Calculated properties

trigonal Cu-Al compound Cu2Al3 in P-3m1 (on the lattice of Pt2Al3) was studied in DFT (PBEsol), where its density of states within about 0.2 eV of the Fermi energy equals 0.333 states/eV per atom.
Within LAK, CuAl2-type iron digermanide is found to have a density of states within about 0.2 eV of the Fermi energy of 0.331 states/eV per atom, a spin polarization near EF of 12.60 % and a largest on-site spin moment of 2.272 Bohr magnetons. Measurements on it find an ordered moment of 1.2 μB (for Fe).
Within r2SCAN meta-GGA, rhombohedral cadmium zinc sulfide (CdZn3S4) in R3m (at 1.5 GPa) is found to have a lowest optical phonon frequency at Γ (imaginary shown as negative) of 39.42 1/cm, an ε∞ (isotropic average) of 5.458, a n∞ (orientational average) of 2.336 and a birefringence (ne − no) of 0.044.
monoclinic Zn2SiGeN4 in Pc was studied in r²SCAN+D3(BJ)-ATM, where its ε∞ (isotropic average) equals 5.102 and its n∞ (orientational average) equals 2.259.
Within DFT-LDA, monoclinic W2ReS5Te in Cm is found to have a density of states within about 0.2 eV of the Fermi energy of 0.531 states/eV per atom.
Within HSE06 hybrid DFT, cubic titanium aluminum nitride (Ti6Al2N) in Fm-3m (remark: without LO-TO splitting) is found to have a highest Γ-point phonon frequency of 567 1/cm.
Within PET-OMat-S (machine-learned potential), triclinic Mg2Zn3CdS2Se4 in P1 (-4.5% biaxial strain in the (100) plane) (remark: without LO-TO splitting) is found to have a highest Γ-point phonon frequency of 369 1/cm.
monoclinic Ca2Cd3Se4Te in Cm was studied in SevenNet-l3i5 (machine-learned potential), where its formation energy per atom equals -1.03 eV/atom.